Calculated properties

compound; space group; case; theory; result; experimental value
NbMoS3Se; -; isolated sheet; LDA; electronic DOS in a window of about ±0.2 eV centered on the Fermi energy 0.578 states/eV per atom; -
Ru5Rh intermetallic; P-3m1; -; WC; electronic DOS in a window of about ±0.4 eV centered on the Fermi energy 0.903 states/eV per atom; -
B2 TiRu; Pm-3m; -; PBE; cell volume per atom 14.6 Å³ per atom; volume = 14.42 Å³/atom (diffraction)
GaAlAsSb; P3m1; (0001) in-plane biaxial strain of +1.6%; r2SCAN; calculated lowest direct band-gap energy E_dir 0.544 eV; -